CuTa2 (P4/mmm)
functional: PET-OMat-S (machine-learned potential)
energy of formation: 0.69 eV per atom

Si3C2Ge (P3m1)
functional: r2SCAN
energy of formation: 0.18 eV per atom

GeSi4C5 (I-4m2)
functional: PBE
energy of formation: -0.13 eV per atom

ScTlTe2 (R-3m)
functional: TPSS
remark: doubtful: it includes the strain energy of another functional's geometry
energy of formation: -0.96 eV per atom

B6N5P (P-62m)
functional: PET-OMAD-S (machine-learned potential)
remark: doubtful: it includes the strain energy of another functional's geometry
energy of formation: -0.87 eV per atom

K5LiS3 (P-62m)
functional: PBE
energy of formation: -0.98 eV per atom

β-Si3N4 (P63/m)
functional: rSCAN
remark: doubtful: it includes the strain energy of another functional's geometry
energy of formation: -1.24 eV per atom
experiment: formation enthalpy = -828 kJ/mol (powder, 298.15 K, fluorine combustion calorimetry)

MoZrHfN3 (P3m1)
functional: r2SCAN+SOC
energy of formation: -1.34 eV per atom

B6P5As (Cm)
functional: PBEsol
energy of formation: -0.36 eV per atom

Sn2Cu3Ni3 (Amm2)
functional: PBEsol
energy of formation: -0.13 eV per atom

Ga3B3N4P2 (P-6m2)
functional: rev-vdW-DF2
energy of formation: 0.71 eV per atom

ZrTi5N6 (C2/m)
functional: PBE
energy of formation: -1.71 eV per atom

Co2RuSi6 (I4/mmm)
functional: RPBE
energy of formation: -0.36 eV per atom

CoIr2PtSi4 (Pm)
functional: LDA
energy of formation: -0.72 eV per atom

Pb3ZrTi2O9 (Pmm2)
functional: RPBE
remark: doubtful: it includes the strain energy of another functional's geometry
energy of formation: -2.20 eV per atom

rocksalt MoC
functional: AM05
energy of formation: 0.09 eV per atom
experiment: MoC (phase not stated): formation enthalpy = -28.5 kJ/mol (298.15 K)

Rb2IBr (P4/mmm)
functional: PBE
energy of formation: -1.68 eV per atom

Pb3NiLu5 (P6_3/mcm)
functional: PBE
energy of formation: -0.48 eV per atom

Sn5C4Ge (P3m1)
functional: rVV10
energy of formation: 0.76 eV per atom

GeBi2Se2Te2 (R3m)
functional: LDA
remark: doubtful: it includes the strain energy of another functional's geometry
energy of formation: -0.19 eV per atom

Al8P3As5 (Pm)
functional: MS2
remark: doubtful: it includes the strain energy of another functional's geometry
energy of formation: -0.66 eV per atom

Pt2GeSi (P4/mmm)
functional: MACE-MPA-0 (machine-learned potential)
energy of formation: -0.25 eV per atom

BaSc2Si2O8 (P-3c1)
functional: MACE-MPA-0 (machine-learned potential)
energy of formation: -3.29 eV per atom

InSbPAs (Pmm2)
functional: WC
energy of formation: 0.00 eV per atom

Ge7Si (P3m1)
functional: PBE
energy of formation: 0.02 eV per atom

W2F5 (Imma)
functional: PBE
remark: doubtful: a missing or small moment may come from starting with too little spin, or none
energy of formation: -1.31 eV per atom

VZr2HfN2 (Amm2)
functional: PBE
remark: doubtful: it includes the strain energy of another functional's geometry
energy of formation: -1.12 eV per atom

Pb2AlLiO6 (P4/mmm)
functional: SevenNet-0 (machine-learned potential)
energy of formation: -0.71 eV per atom

NiPdSi (F-43m)
functional: PET-OMat-S (machine-learned potential)
energy of formation: -0.17 eV per atom

Bi2PbCd (P-4m2)
functional: PBE
energy of formation: 0.05 eV per atom

MoHfN (I-4m2)
functional: PET-OMAD-S (machine-learned potential)
energy of formation: -0.91 eV per atom

Si4Ge3C (P-43m)
functional: PBEsol
energy of formation: 0.20 eV per atom